crystal; space group; experiment; functional; remark; net moment [μB per atom]
A15 Ti₃Ir; -; -; GGA-PBE; -; 0.00
β-FeB; Pnma; saturation moment per atom 0.56 μB (extrapolated to 0 K); r2SCANh; -; 1.24
Heusler Pd₂TiIn; -; -; r2SCAN+D4; -; 0.00
C15 ZrV₂; -; -; r2SCAN+D4; in its own antiferromagnetic order; 0.00
Cr3B4; Immm; -; LAK; in its own antiferromagnetic order; 0.00
Cu3Au-type ScPt₃; -; -; r²SCAN; -; 0.00
EuSe2; I4/mcm; saturation moment per atom 2.333 μB (tetragonal, single crystal, in a saturating field, 2 K, isothermal magnetisation); PBE0; in its own antiferromagnetic order; 0.00
cubic Laves phase HfCo₂; -; -; HSEsol; in its own antiferromagnetic order; 0.00